DFT results

- monoclinic AlNbO4, +1.5% uniaxial strain along [010], other dimensions held: hybrid DFT (HSE06) calculated smallest direct gap 5.417 eV, energy relative to the unstrained cell 2.846 meV/atom, uniaxial stress, positive in tension 5.127 GPa
- monoclinic AgCd2InSe4 (#8): B1WC calculated smallest direct gap 0.686 eV
- In3AlP3Sb (Pm): HSE03 calculated smallest direct gap 0.387 eV
- rhombohedral NaBiTi2O6 (#146), +1.2% biaxial strain in the (0001) plane: DFT (PBEsol) calculated smallest direct gap 2.800 eV; vs measured: unstrained Bi0.5Na0.5TiO3 (rhombohedral perovskite, R3c): band gap = 3.3 eV
- Mg2SnO4 (C2/m): hybrid DFT (HSE06) calculated smallest direct gap 4.566 eV, hole mass (harmonic mean over directions) 2.459 m_e, median energy of the optical transitions 11.44 eV
- Föppl-structure LiO, started as P63/mmc: hybrid DFT (HSE06) calculated smallest direct gap 4.382 eV; vs measured: optical gap = 3.0 eV (powder, 295 K, UV/Vis diffuse reflectance)
- triclinic C3H5NTe2 (#2), at 1 GPa: HSE06+D3 calculated smallest direct gap 2.784 eV
- orthorhombic Ag2CdHfSSe3 (#38): hybrid DFT (HSE06) calculated smallest direct gap 1.956 eV